Calculated properties

crystal; space group; case; expt.; theory; remark; atomic volume [Å3/atom]
trigonal NiCo₂Nb₃Si₃; P3m1, trigonal; -; -; DFT (r2SCAN); -; 15.1
MgCdC2N4; R-3m; -; -; DFT (r2SCAN); -; 12.1
cubic ordered Hf₀.₇₅Zr₀.₂₅N; Pm-3m, cubic; -; -; PET-MAD-S 1.6 (machine-learned potential); -; 11.8
α-V₂Zn₂O₇; C2/c, monoclinic; -; V2Zn2O7 (C2/m): volume 12.71 Å³/atom (diffraction); DFT (PBEsol); -; 13.2
tetragonal Zn₈S₃Se₄Te; P4/mmm, tetragonal; -; -; DFT (r2SCAN); -; 18.7
monoclinic MoVS₂Se₂; C2/m, monoclinic; -; -; r²SCAN+rVV10; -; 19.0
rhombohedral MoTa₇; R-3m, rhombohedral; -; -; PET-OMat-S (machine-learned potential); -; 17.9
rhombohedral CsICl₆; R-3, rhombohedral; -; -; hybrid DFT (HSE06); -; 34.0
trigonal Hg₃MgSe₃Te; P3m1, trigonal; -; -; DFT (PBEsol); -; 29.7
monoclinic VZrS₃Se; Pm, monoclinic; +0.75% uniaxial strain along [010]; -; rVV10; -; 21.3
calcite-type GaBO3; R-3c; -; volume 8.53 Å³/atom (100 K, diffraction); DFT (PBEsol); -; 8.6
orthorhombic Fe₄Se₅; Cmcm, orthorhombic; -; -; DFT (r2SCAN); "not the ground state; doubtful: it relaxed to a cell whose proportions differ from the given one's by over 8%"; 18.8
monoclinic C₃H₉ISn; P2₁/m, monoclinic; -; -; PET-OMAD-S+D3(BJ) (machine-learned potential); -; 12.2
Mn3FePd2Ni6; Pmm2; -; -; MACE-MPA-0 (machine-learned potential); -; 12.5
orthorhombic GaCo₃; Cmcm, orthorhombic; no spin; -; DFT (PBEsol); -; 10.9
trigonal MnTl₂F₆; P-3m1, trigonal; -; -; DFT (PBEsol); -; 15.5
Na2BePbP2; P3m1; -; -; DFT (r2SCAN); -; 21.9
trigonal AlIn₅N₄P₂; P3m1, trigonal; +1% uniaxial strain along [11-20]; -; DFT (r2SCAN); -; 17.7
orthorhombic W₃TaS₄Se₄; Imm2, orthorhombic; -; -; r²SCAN+D3(BJ); -; 19.6
orthorhombic AlCuAgPt; Pmmm, orthorhombic; -; -; EAM (force field); doubtful: it relaxed to a cell whose proportions differ from the given one's by over 8%; 14.6
tetragonal VInCd₂As₄; I-4, tetragonal; +0.75% biaxial strain in the (001) plane; -; PET-OMat-S (machine-learned potential); -; 27.4
tetragonal ordered Zr₀.₈Ti₀.₂Mg; P4/mmm, tetragonal; +2% biaxial strain in the (001) plane; -; DFT (r2SCAN); -; 21.4
rhombohedral CuLaF₆; R-3, rhombohedral; -; -; SevenNet-l3i5 (machine-learned potential); doubtful: it relaxed to a cell whose proportions differ from the given one's by over 8%; 17.8
AlIn5P6; P31m; -; -; DFT (r2SCAN); -; 24.7
trigonal LaHBrI; P3m1, trigonal; -; -; r²SCAN+D3(BJ); -; 27.7
FeSi; Pm-3m; -1% uniaxial strain along [001]; -; N12; -; 10.4
CsKTl2Se4; I422; I422 order with 33% unlike pairs; -; PET-MAD-S 1.6+D3(BJ) (machine-learned potential); -; 31.3
rhombohedral NiFe₃S₆; R-3, rhombohedral; -; -; DFT (PBEsol); -; 14.1
tetragonal Sn₃Nb₄; I4/mmm, tetragonal; -; -; PET-OMat-S (machine-learned potential); -; 19.9
monoclinic Mo₃S₄Se₂; Cm, monoclinic; -; -; r²SCAN+D3(BJ); -; 18.7
orthorhombic Sr₃C; Cmme, orthorhombic; at 0.5 GPa; -; DFT (r2SCAN); -; 35.6
monoclinic ReMo₂S₄Se₂; Cm, monoclinic; -1.5% biaxial strain in the (001) plane; -; r²SCAN+D3(BJ); -; 18.3